Calculated properties

crystal & symmetry & functional & shear modulus [GPa] & Young's modulus [GPa] & Poisson ratio & density [g/cm³] & hydrostatic bulk modulus [GPa] & universal anisotropy index & lab value \\
\hline
YbRh2Si2 & I4/mmm & r2SCAN & 89.8 & 224 & 0.25 & 8.90 & 147 & 0.21 & bulk modulus 189 GPa (300 K) \\
BaMg2GeSi & I4mm & r2SCAN & 42.6 & 99.8 & 0.17 & 3.92 & 50.4 & 0.28 & - \\
MgTa4Ru5 & P4/mmm & r2SCAN & 77.7 & 208 & 0.34 & 13.3 & 210 & 0.48 & - \\
BaO4Tb2 & Pnma, no. 62 & r2SCAN & 62.5 & 161 & 0.28 & 7.81 & 123 & 0.11 & - \\
AgIn4Pt2 & R-3m, no. 166 & r2SCAN & 19.8 & 55.0 & 0.39 & 10.3 & 82.2 & 0.81 & - \\
NdRu4Sb12 & Im-3 & r2SCAN & 54.2 & 139 & 0.28 & 8.22 & 104 & 0.39 & - \\
Ru3ZnZr8 & P4/mmm, no. 123 & r2SCAN & 60.1 & 156 & 0.30 & 7.83 & 130 & 0.28 & - \\
O9Si3SnSr & P-6c2, no. 188 & r2SCAN & 55.1 & 143 & 0.30 & 3.85 & 118 & 0.03 & - \\
BiFeLa2Y & P4/mmm, no. 123 & r2SCAN+rVV10 & 38.2 & 94.0 & 0.23 & 7.58 & 58.3 & 0.11 & - \\
α-Pb3V2O8 & C2 & r2SCAN & 22.1 & 55.5 & 0.26 & 7.11 & 36.4 & 1.0 & - \\
Ag2Se8Sn3 & C2/m, no. 12 & r2SCAN+rVV10 & 15.1 & 41.1 & 0.36 & 6.00 & 46.5 & 3.4 & - \\
ordered In0.5Al0.5O & R-3m, no. 166 & r2SCAN & 101 & 253 & 0.25 & 6.16 & 168 & 1.2 & - \\
AgGaLa2Te5 & Cmc21, no. 36 & r2SCAN+rVV10 & 21.3 & 55.6 & 0.31 & 6.65 & 47.5 & 0.14 & - \\
Sc5Zn3 & P4/mmm, no. 123 & r2SCAN & 45.3 & 112 & 0.24 & 4.32 & 71.9 & 1.0 & - \\
Chevrel-phase Mo6S8Tm & - & r2SCAN & 46.6 & 121 & 0.29 & 6.16 & 92.8 & 1.6 & - \\
O7Sm3Ta & Cmcm, no. 63 & r2SCAN & 91.6 & 233 & 0.27 & 8.03 & 168 & 0.07 & - \\